Simulation summary

When InGa<sub>5</sub>Te<sub>6</sub> (space group Cm) is calculated with SevenNet-0+D3(BJ) (machine-learned potential) (remark: without LO-TO splitting), the highest-frequency Γ mode without LO–TO splitting is 236 cm-1.
When a (110)-oriented film of indium monoantimonide (InSb) (thickness ~9 Å, As replacing the outermost Sb atoms) is calculated with PBEsol, the electron affinity χ is 4.22 eV.
When rocksalt baria is calculated with WC, the V/N is 20.9 Å³/atom.
When the (100) surface of cubic GeTe (space group Fm-3m) (18.0 Å film) is calculated with r2SCAN (remark: doubtful: it includes the strain energy of another functional's geometry), the surface energy is 0.10 J m-2.
We ran PET-OMat-S (machine-learned potential) on Fe<sub>3</sub>CuCo<sub>4</sub>Mn<sub>4</sub>Ni<sub>4</sub> (space group I4mm) and found that its Hill shear modulus is 58.84 GPa, its E<sub>VRH</sub> is 157.1 GPa, its highest zone-center phonon frequency of the computed cell is 286.7 cm-1, its excess enthalpy over a mechanical mixture of P4mm FeCoMnNi and P4mm CuCoMnNi is -9.987 meV per atom and its Poisson's ratio from the Hill-averaged bulk and shear moduli is 0.335.
We ran PBE on TaMoS<sub>3</sub>Se (space group P3m1) and found that its mean density of states in a window of roughly ±0.4 eV centred on E<sub>F</sub> is 0.340 states/eV per atom.
We ran PBEsol on the (001) surface of CuZnS4 (space group P21/c) (8.9 Å film) and found that its work function Φ is 5.20 eV.
We ran PET-OMat-S (machine-learned potential) on an In<sub>Si</sub> center (site 1 of 2) in Ge<sub>3</sub>Si<sub>3</sub>N<sub>8</sub> (space group C2) (1 out of 6) and found that its substitution energy E<sub>sub</sub> is 3.76 eV.
When a neutral As<sub>i</sub> center in CaMgZn<sub>4</sub>As<sub>4</sub> (space group P-1) (30-atom host supercell, chemical potentials taken from the elemental phases) is calculated with PBEsol, the formation enthalpy is 2.17 eV.
When CsRbSnCl<sub>6</sub> (space group F-43m) is calculated with PBEsol (remark: doubtful), the harmonic average of the effective mass of holes over crystal directions is 1.563 m0.
When Al<sub>3</sub>AsP<sub>2</sub>O<sub>12</sub> (space group C2) is calculated with PBEsol, the mean nearest-neighbour (NN) distance of arsenic for a coordination number of 4 is 1.706 Å and the mean nearest-neighbour (NN) distance of phosphorus for a coordination number of 4 is 1.538 Å.
We ran r2SCAN on beta-Si3N4 (space group P63/m) and found that its V/N is 10.4 Å³/atom. In the lab, Si3N4 (P63/m) shows a volume of 10.39 Å³/atom (150 K, diffraction).
We ran SCC-DFTB (tight binding) on the (0001) surface of 4H-Ag (space group P63/mmc) (12.1 Å film) and found that its surface energy is 1.07 J m-2. As measured, Ag (Fm-3m) has a mean surface energy of 1.14 J/m².
When the (100) facet of indium monobismuthide (InBi) (space group P4/nmm) (7.3-Å-thick slab) is calculated with PBE (remark: doubtful: it includes the strain energy of another functional's geometry), the surface energy is 0.32 J m-2.
When MgScInC<sub>2</sub> (space group P-4m2) is calculated with rSCAN, the V/N is 16.0 Å³/atom.
We ran HSE06@PBE on the thortveitite-type YPS (110) surface (16.1-Å-thick slab) and found that its E<sub>vac</sub> − E<sub>VBM</sub> is 7.70 eV.
We ran PBEsol on Hg substituting for Ga in Li3SrGaTe4 (space group P-43m) (1 in 4) and found that its maximum spin magnetic moment on a single atom is 0.047 μB.
When As substituting for S in In3GaSe3S (space group P3m1) (1 in 4) is calculated with PBE+D4 (remark: doubtful: the moment doesn't fit the electron count, so bands are partly filled on this k-mesh), the calculated highest occupied to lowest unoccupied eigenvalue gap is 0.000 eV.
We ran PBE+D3(BJ) on the Ag<sub>2</sub>InAlSe<sub>4</sub> (100) surface (space group I-4) (12.0-Å-thick slab) and found that its electron affinity χ is 5.29 eV.
We ran PBEsol on the CoPtAl<sub>2</sub> (001) surface (space group P2<sub>1</sub>) (9.4-Å-thick slab) and found that its magnetic moment per atom is 0.00 μB per atom.
We ran SCAN on the Pb<sub>2</sub>SSe (11-20) surface (space group R-3m) (10.8-Å-thick slab) (remark: doubtful: it includes the strain energy of another functional's geometry) and found that its surface energy is 0.50 J m-2.
When Hf<sub>2</sub>TiSe<sub>6</sub> (space group R-3) is calculated with PET-OMat-S (machine-learned potential) (remark: doubtful: it includes the strain energy of another functional's geometry), the enthalpy of formation is -1.23 eV/atom.
When a freestanding sheet of BiSbS<sub>3</sub> (space group R3m) (number of layers: 2) is calculated with LDA (remark: doubtful), the E<sub>vac</sub> − E<sub>VBM</sub> is 6.06 eV.
We ran r2SCAN+D3(BJ)+SOC on the zincblende gallium monoarsenide (110) surface (16.3-Å-thick slab) and found that its E<sub>vac</sub> − E<sub>VBM</sub> is 5.12 eV. Experiment gives the (110) surface of GaAs (F-43m) an ionisation energy of 5.56 eV ((110) face).